| crystal | symmetry | system | method | remark | result | experimental value |
|---|---|---|---|---|---|---|
| Al$_{4}$Au$_{3}$La$_{2}$Ge | C222 | $\mathrm{Ga_{Al}}$ (site 3 of 3), 1/12 substitution | r2SCAN+SOC | - | electronic density of states near the Fermi level (within about 0.4 eV) 0.382 states/eV per atom | - |
| ordered Ga$_{0.5}$Al$_{0.5}$As | Pm | $\mathrm{Vac_{Ga}}^{0}$ (site 1 of 3), 48-site supercell | DFT (r2SCAN) | - | average outward breathing displacement of the defect's nearest neighbours -0.136 angstrom; maximum host-atom displacement 0.148 angstrom | - |
| ordered Ga$_{0.4}$Al$_{0.6}$P | C2 | - | DFT (r2SCAN) | - | cell parameter a 12.22 angstrom; unit-cell edge length b 5.464 angstrom; c-axis lattice parameter 8.639 angstrom | - |
| Ga$_{2}$Fe$_{3}$ | - | thin (10$\bar{1}$1)-oriented layer, ≈8 Å thick, Fe → Ru substitution at the outermost Fe sites | hybrid DFT (HSE06) | - | electronic density of states near the Fermi level (within about 0.2 eV) 0.323 states/eV per atom; spin polarisation of the electronic states near the Fermi level -3.05 %; highest spin moment of any atom 2.900 μB | - |
| CuBa$_{2}$N$_{2}$ | I4/mmm | - | DFT (PBEsol) | - | electronic density of states near the Fermi level (within about 0.4 eV) 0.553 states/eV per atom | - |
| Ir$_{5}$VNb$_{4}$ | P4/mmm | - | SevenNet-0 (machine-learned potential) | - | mean atomic volume 16 Å3/atom | - |
| CrTiC | R3m | (11$\bar{2}$0) surface plane, film 7.4 angstroms in thickness | DFT-LDA | - | workfunction 3.4 eV | - |
| Ag$_{5}$Au | P$\bar{6}$2m | $\mathrm{Pd_{Ag}}$ (next to 9 Ag and 3 Au), 1/30 substitution | hybrid DFT (HSE06) | - | electronic density of states near the Fermi level (within about 0.4 eV) 0.230 states/eV per atom | - |
| orthorhombic CoMnGe | - | - | PET-OMat-S (machine-learned potential) | - | mean atomic volume 13 Å3/atom | - |
| AuSr$_{2}$Ge$_{3}$ | Fmmm | $\mathrm{Zn_{Ge}}$ (site 2 of 2), 1/12 substitution | DFT (PBEsol) | - | electronic density of states near the Fermi level (within about 0.4 eV) 0.337 states/eV per atom | - |
| Pd8ZnIn2 | C2/m | (110) surface, 7.8 Å film | DFT (r2SCAN) | - | workfunction 4.5 eV | - |
| Ag$_{5}$F$_{3}$Br$_{2}$ | C2/m | - | HSEsol+SOC | - | calculated VBM–CBM gap 1.2 eV | - |
| WSSe | Pmma | nanosheet, 2 ML | HSE12s | - | calculated VBM–CBM gap 1.7 eV | WSSe (P3m1): optical gap = 1.89 eV (film, 1 layer, 4 K, reflectance contrast and photoluminescence) |
| Au$_{3}$Sb$_{2}$ | P2$_{1}$/c | $\mathrm{Ag_{Au}}$ (6-fold site), 1/18 substitution | rev-vdW-DF2 | - | electronic density of states near the Fermi level (within about 0.4 eV) 0.373 states/eV per atom | - |
| CuBaO$_{4}$ | P$\bar{1}$ | - | GAM | - | calculated VBM–CBM gap 0.7 eV | - |
| Ti$_{4}$ZrHfN$_{6}$ | Cm | - | MS2 | doubtful: it includes the strain energy of another functional's geometry | enthalpy of formation -1.8 eV atom⁻¹ | - |
| YPo | Fm-3m | (001) surface, 6.2 Å film | DFT-LDA | doubtful: it includes the strain energy of another functional's geometry | specific surface energy 0.4 J m-2 | - |
| CrPt9Ga2 | P4/mmm | Cd substituting for Ga, 1 in 8 | DFT (PBEsol) | - | electronic density of states near the Fermi level (within about 0.4 eV) 0.791 states/eV per atom; spin polarisation of the electronic states near the Fermi level 33.85 %; cell spin magnetic moment 8.335 μB; highest spin moment of any atom 2.459 μB | - |
| V$_{2}$TaN | C2/m | (001) surface plane, film 5.6 angstroms in thickness | DFT (PBEsol) | - | specific surface energy 3.8 J m-2 | - |
| AlBa$_{3}$O$_{5}$ | I4/mcm | $\mathrm{Zn_{Al}}$, 1/8 substitution | vdW-DF-cx | - | electronic density of states near the Fermi level (within about 0.4 eV) 0.886 states/eV per atom | - |
| Bi$_{2}$BaO$_{6}$ | P$\bar{3}$1m | (11$\bar{2}$0) surface plane, film 11.2 angstroms in thickness | N12-SX | - | calculated VBM–CBM gap 2.8 eV | bulk Bi2BaO6 (P-31m): band gap = 2.6 eV (powder, 295 K, diffuse reflectance) |
| Sc3Ga | Pm-3m | Si substituting for Ga, 12.5% Si | WC | - | electronic density of states near the Fermi level (within about 0.4 eV) 1.346 states/eV per atom | - |
| CaHf3N4 | P63/mmc | Zr substituting for Hf (site 1 of 2), 16.7% Zr | DFT (r2SCAN) | - | electronic density of states near the Fermi level (within about 0.4 eV) 0.224 states/eV per atom | - |
| 6R-TaSe2 | R3m | Sn substituting for Ta (site 2 of 2), 1 in 8 | MACE-MPA-0 (machine-learned potential) | doubtful: it includes the strain energy of another functional's geometry | ΔE$_{sub}$ 2.8 eV | - |
| CrCuGeS$_{4}$ | C2/m | $\mathrm{Vac_{Ge}}^{0}$, 28-site supercell | hybrid DFT (HSE06) | - | calculated gap between the highest occupied and lowest unoccupied levels 0.000 eV | - |
| Sc$_{8}$C$_{2}$N$_{2}$SeS$_{3}$ | C2/m | - | DFT (PBEsol) | - | mean atomic volume 15 Å3/atom | - |
| MgTiZn2 | Fm-3m | (110) surface, 11.1 Å film | DFT (r2SCAN) | - | workfunction 4.4 eV | - |
| SnAg$_{8}$ | I4/mmm | - | DFT (r2SCAN) | - | mean atomic volume 18 Å3/atom | - |
| PbO$_{2}$ (lead dioxide) | Pnma | $\mathrm{Li_{Pb}}$, 1/8 substitution | optB88-vdW | - | ΔE$_{sub}$ 3.3 eV | - |
| ordered Ge$_{1.5}$Si$_{2.5}$C$_{3}$ | P1 | - | hybrid DFT (HSE06) | - | electronic density of states near the Fermi level (within about 0.4 eV) 0.090 states/eV per atom | - |
| diamond-cubic germanium | - | - | DFT (PBEsol) | - | electronic density of states near the Fermi level (within about 0.4 eV) 0.047 states/eV per atom; polycrystalline shear modulus in the Voigt-Reuss-Hill approximation 47.26 GPa; Young's modulus E in the Hill approximation 115.2 GPa; C$_{11}$ 115.0 GPa; C$_{12}$ 44.97 GPa; C$_{44}$ 57.80 GPa | shear modulus = 52 GPa (300 K, sqrt(C44(C11-C12)/2) from single-crystal constants), Young's modulus = 136 GPa (diamond, isotropic polycrystal average), C11 = 128.35 GPa (single crystal, 298 K), C12 = 47.9 GPa (single crystal, 293 K, ultrasonic), C44 = 67 GPa (diamond, single crystal) |
| 12H-CdI2 | P-3m1 | sheet, 3 layers | r2SCAN+D4 | - | E$_{vac}$ − E$_{CBM}$ 3.9 eV | - |